Calculated properties

[DFT-PBEsol] 8H-carborundum in #186, under biaxial strain of +1% in the (0001) plane: mean atomic volume = 11 Å^3/atom; vs experiment: unstrained SiC (8-layer polytype, P63mc): volume = 10.34 Å³/atom (diffraction)
[DFT-HSE06] Ti7Ge in #200: mean atomic volume = 17 Å^3/atom
[DFT-HSE06] RbLi2SbBr6 in #148: formation enthalpy = -1.4 eV/atom
[LDA+SOC] BaPdAgGa in #160: DOS near E_F (about ±0.2 eV) = 0.581 states/eV per atom, mean Fermi velocity ⟨v_F⟩ = 5.229 10⁵ m/s